Compound & Symmetry & System & Theory & Remark & Work function [eV] & experiment \\
\hline
CuPt-ordered GaAs$_{0.5}$Sb$_{0.5}$(11-20) surface & #160 & 6.3 Å film & PBEsol & - & 4.81 & - \\
FeCoSi4 & C2/m & (001) surface, 12.9 Å film & PBEsol & doubtful & 4.78 & - \\
NbSi$_{4}$W(010) surface & #11 & 6.9 Å film & PBEsol & - & 4.18 & - \\
AlGaSr(11-20) surface & #187 & 6.6 Å film & LDA & - & 3.23 & - \\
PdNiGe & P4/nmm & (001) surface, 6.2 Å film & PBE & - & 4.19 & - \\
MnP-type GeNi(100) surface & - & 8.0 Å film & PBEsol & - & 4.71 & - \\
AuGa$_{2}$ & - & (111) film, about 7 Å thick, with Ge for the outermost Ga & PBE & - & 4.45 & - \\
ordered TiNiGe$_{0.5}$Si$_{0.5}$(100) surface & #31 & 7.3 Å film & PBEsol & - & 4.50 & - \\
WMo & Cmmm & (010) surface, 13.5 Å film & r²SCAN & - & 4.74 & - \\
β-Pt$_{2}$Si(10-10) surface & - & 22.5 Å film & LDA & - & 5.24 & Pt2Si (I4/mmm): work function 5.17 eV (photoemission in ultrahigh vacuum) \\
FeB-type BMn(001) surface & #62 & 4.1 Å film & LDA & doubtful & 4.94 & - \\
CoFeNi(11-20) surface & #156 & 6.1 Å film & PBEsol & - & 4.43 & - \\
HfZrCN & R3m & (11-20) surface, 9.7 Å film & PBE & - & 2.79 & - \\
Nb$_{2}$Zr(010) surface & #69 & 9.9 Å film & r2SCAN+SOC & - & 4.36 & - \\
ordered Mo$_{0.5}$W$_{0.5}$Se$_{0.5}$Te$_{1.5}$ & - & sheet & PBEsol & doubtful & 4.51 & - \\
alpha-TiCl3 & R-3 & sheet, 2 layers & PBE+D3(BJ) & - & 5.21 & - \\
HfSi$_{6}$Ta$_{2}$ & - & (001) film, about 13 Å thick ({0001} on the underlying hexagonal axes), with Sn for the outermost Si & PBE & - & 3.92 & - \\
MgRuY(010) surface & #63 & 13.6 Å film & PBEsol & - & 3.40 & - \\
CuZnS2 & P3m1 & (11-20) surface, 3.8 Å film & PBE & - & 5.76 & - \\
NbO$_{4}$Ti(100) surface & #119 & 3.9 Å film & revPBE & - & 3.61 & - \\
Cu3Au-type Pd$_{3}$Sn(111) surface & - & 9.3 Å film & HSE06 & - & 4.81 & - \\
ordered W$_{0.5}$Mo$_{0.5}$STe & #6 & sheet, 1 layer & PBE+D3(BJ) & - & 4.76 & - \\
Al$_{2}$Ru(100) surface & #139 & 9.4 Å film & HSE06 & - & 4.16 & - \\
NiSi & - & (001) film, about 11 Å thick, with Ge for the outermost Si & LDA & - & 4.73 & - \\